crystal; space group; case; theory; result; expt.
Ti₂Zr₃HfN₆; Cm; -1% biaxial strain in the (001) plane; PBEsol; "unit-cell edge length a 10.29 angstrom; b lattice parameter 3.112 angstrom; c lattice constant 8.903 angstrom; density 8.094 g/cc; average distance from each atom to its closest neighbor 2.172 angstrom; shortest Ti–neighbor distance in the first coordination shell 2.123 angstrom"; -
Ag3In4; I4/mmm; +1.5% uniaxial strain along [001]; r²SCAN; "unit-cell edge length a 3.332 angstrom; c lattice constant 27.72 angstrom; density 8.447 g/cc; average distance from each atom to its closest neighbor 3.011 angstrom; shortest In–neighbor distance in the first coordination shell 2.966 angstrom; largest In–ligand distance in the first coordination shell 3.382 angstrom"; -
monoclinic ZrO2; P21/c; +1.5% biaxial strain in the (001) plane; PBE; "unit-cell edge length a 5.269 angstrom; b lattice parameter 5.324 angstrom; c lattice constant 5.320 angstrom; density 5.575 g/cc; average distance from each atom to its closest neighbor 2.119 angstrom; shortest Zr–neighbor distance in the first coordination shell 2.086 angstrom"; "ZrO2 (P21/c): a = 5.147, b = 5.204, c = 5.313 Å (X-ray powder diffraction, on the paper's own axes); unstrained ZrO2 (monoclinic, P21/c): density = 5.7 g/cm³ (given as specific gravity)"
TiMnO₂Br₂; Pmm2; -; rev-vdW-DF2; "unit-cell edge length a 3.442 angstrom; b lattice parameter 3.787 angstrom; c lattice constant 8.587 angstrom; density 4.371 g/cc; average distance from each atom to its closest neighbor 2.175 angstrom"; -